[DFT-PBEsol] GaSbSTe2 in Imm2, No. 44: density = 6.231 g/cm³, mean distance to the nearest neighbour = 2.821 Å, lattice constant a = 4.072 Å, lattice constant b = 5.928 Å, lattice constant c = 21.14 Å, mean distance from S to its 6 nearest neighbours = 2.949 Å
[DFT-PBEsol] Cs6OBrCl3 in R-3c, No. 167: density = 3.946 g/cm³, mean distance to the nearest neighbour = 3.058 Å, lattice constant a = 13.07 Å, lattice constant c = 17.05 Å, mean distance from Cl to its 6 nearest neighbours = 3.518 Å, mean distance from Br to its 6 nearest neighbours = 3.516 Å
[TPSS] ThOS(100) slab in P4/nmm, No. 129, 7.9 Å film (remark: doubtful: it includes the strain energy of another functional's geometry): surface energy = 1.05 J/m²
[MACE-MPA-0 (machine-learned potential)] LaNdH6 in R-3m, No. 166, barium dopant on a neodymium site, 1 in 4: substitution energy = 1.01 eV
[DFT (LDA)] 3R-MoSSe in R3m, No. 160, 2D slab, 3 layers (remark: doubtful): ionization potential = 5.80 eV
[DFT-PBEsol] Fe2N(001) slab in Pbcn, No. 60, 7.1 Å film: density of states within about 0.2 eV of the Fermi level = 0.997 states/eV per atom, spin polarisation near the Fermi level = -35.48 %, largest spin moment on one atom = 2.447 μB
[PBE+rVV10L] CuBiOTe(100) slab in P4/nmm, No. 129, 10.0 Å film: work function = 3.86 eV
[r2SCAN+SOC] hcp Lu(0001) slab, 13.4 Å film: work function = 3.47 eV [experiment: Lu (P63/mmc): work function 3.3 eV (experimental value quoted from Michaelson's 1977 compilation)]